Crystal, Space group, Case, Functional, Remark, Result, measured
Cu2O8P2Th5, "I4/mmm, #139", -, r2SCAN, -, ΔEf -3.2 eV/atom, -
LaSeCl, Pnma, -, r²SCAN+rVV10, -, volume per atom 25 Å³ per atom, -
BaPtCd2, Cmcm, -, PBEsol, -, ξ0 (clean limit) 3116 nm; λ × mean-squared phonon energy 39 meV²; clean-limit London penetration depth 59 nm; ωln 8.4 meV, -
Tc2OsC, P-6m2, -, r2SCAN, -, volume per atom 12 Å³ per atom, -
HgNbO3, "C2/m, #12", -, r²SCAN+D4, without LO-TO splitting, ω_max(Γ) 889 1/cm, -
Li2NiGa, F-43m, -, r2SCAN, -, imaginary part of the interband dielectric function averaged over 800–2500 nm 25.1; average C_abs/V of a small sphere in water (λ = 700–1350 nm) 3.7 μm² per μm³; average C_abs/V of a small sphere in water (λ = 400–700 nm) 26.2 μm² per μm³, -
O6Rb2UZr, "P4mm, #99", -, r2SCAN, -, net magnetic moment μ 0.0 μ_B/atom, -
Br2NbO2, "P-1, #2", -, r²SCAN+rVV10, -, calculated bandgap energy 0.8 eV, -
KScCl4, Cmcm, -, "r²SCAN, of the electrons alone, at long wavelengths", -, optical anisotropy Δn 0.020; index of refraction (n) 1.723, -
As4CaTh3, "Pm-3m, #221", -, r2SCAN, -, net magnetic moment μ 0.0 μ_B/atom, -
K3Cu3As2, R-3m, -, HSE06, -, calculated bandgap energy 2.1 eV, -
LiMgPt, "P-6m2, #187", -, r2SCAN, -, ΔEf -0.6 eV/atom, -
AlAsSe3, "Cmc2_1, #36", start: r²SCAN, GW (G0W0 from r²SCAN), -, calculated bandgap energy 1.8 eV, -
AuPRb, "P4/nmm, #129", -, r²SCAN+rVV10, -, net magnetic moment μ 0.0 μ_B/atom, -
BBe2F2KO3, "R-3c, #167", -, r²SCAN+rVV10, -, volume per atom 11 Å³ per atom, "volume 11.77 Å³/atom (298 K, diffraction)"
Ac7Cs4Na3O14, "R-3m, #166", -, r2SCAN, -, high-frequency dielectric constant ε∞ 3.63; frequency of the lowest Γ-point optical mode 11 1/cm; highest Γ-point phonon frequency including LO–TO splitting 448 1/cm; average frequency of the IR-active modes 133 1/cm; ionic dielectric constant ε_ion 16.5, -